| Formula | Space group | System | Functional | Remark | Calculated band gap [eV] | measured |
|---|---|---|---|---|---|---|
| AlCl3 | R-3 | at 3 GPa | HSE06+D3 | - | 6.81 | - |
| trigonal TiSnTaSe6 | P3m1 | (10-10)-plane biaxial strain: +1% | BEEF-vdW | - | 0.00 | - |
| hexagonal platinum disulfide | P63mc | - | optB88-vdW | - | 0.91 | PtS2 (P-3m1): band gap 0.95 eV |
| rhombohedral Y2VAu3 | R-3m | - | HSE12s | - | 0.00 | - |
| cubic LiZrPtGa | F-43m | - | DFT (r2SCAN) | - | 1.57 | - |
| tetragonal ordered MgSe0.2Te0.8 | I-4m2 | (001)-plane biaxial strain: -3% | hybrid DFT (HSE06) | - | 3.01 | - |
| SnO2 | Pbca | - | DFT (PBEsol) | - | 0.86 | SnO2 (phase not stated): band gap 3.5 eV (approximate value, undoped n-type) |
| monoclinic ordered HfTe0.25Se0.75 | C2 | - | N12-SX | - | 0.00 | - |
| cubic Ba2LaAsO6 | Fm-3m | - | DFT (r2SCAN) | - | 4.48 | - |
| GaAl3AsSb3 | R3m | +1.5% uniaxial strain along [1-100] | r²SCAN+D4+SOC | - | 0.35 | - |
| hexagonal copper(I) cyanide | P6mm | same cell size and shape as AuCN | revM06 | - | 4.55 | - |
| tetragonal RhPd | P4/mmm | same cell size and shape as RhNi | r²SCAN+rVV10 | - | 0.00 | - |
| hexagonal zinc telluride | P63mc | under an applied pressure of 1 GPa | HSEsol | - | 2.23 | ZnTe (P63mc): band gap 2.3 eV (nanostructure, micro-photoluminescence of single nanowires at room temperature) |
| trigonal HfV3C2N2 | P3m1 | same cell size and shape as HfTa3C2N2 | DFT (PBEsol) | - | 0.00 | - |
| rhombohedral V6WO12 | R-3 | - | DFT (LDA) | - | 0.00 | - |
| Cd5S2Se3 | Imm2 | - | HSE12s | - | 1.74 | - |
| orthorhombic ordered AlAs0.25Sb0.75 | Pmm2 | - | HISS | - | 1.71 | - |
| γ′-gallium selenide | R-3m | (0001) plane strained biaxially by -4.5%, remaining dimensions unchanged | DFT (LDA) | - | 1.39 | unstrained GaSe (layered): band gap 2.05 eV |
| trigonal NaInSiF6 | P312 | - | hybrid DFT (HSE06) | - | 5.30 | - |
| trigonal Cd3ZnS2Se2 | P3m1 | - | PBEsol+D3 | - | 0.66 | - |
| rhombohedral HfCoNiSi3 | R3m | - | r²SCAN-L | - | 0.00 | - |
| trigonal Mg3Sn3S4Se2 | P3m1 | - | DFT (r2SCAN) | - | 0.00 | - |
| RbVSe2 | I-4m2 | - | hybrid DFT (HSE06) | doubtful | 0.50 | - |
| hexagonal RuRh3 | P63/mmc | - | DFT (PBEsol) | - | 0.00 | - |
| hexagonal Nb2ZnC | P63/mmc | (10-10)-plane biaxial strain: +1% | DFT (r2SCAN) | - | 0.00 | - |
| PbWO3 | Pm-3m | - | HSE12 | - | 0.00 | - |
| SrYF5 | P-1 | - | HISS | - | 8.88 | - |
| tetragonal Ba2Ag2SeTeH2 | P4mm | same cell size and shape as Ba2Ag2SeTeF2 | MN12-L | - | 1.63 | - |
| orthorhombic In2GaAsP2 | Imm2 | - | r²SCAN0 | - | 2.15 | - |
| cubic ScRhTe | F-43m | - | PBEsol+DMFT | - | 0.55 | - |
| orthorhombic TaNbNi | Cmmm | - | DFT (PBEsol) | - | 0.00 | - |
| tetragonal SrCo2Ge2 | I4/mmm | same cell size and shape as SrRu2Ge2 | hybrid DFT (HSE06) | - | 0.00 | - |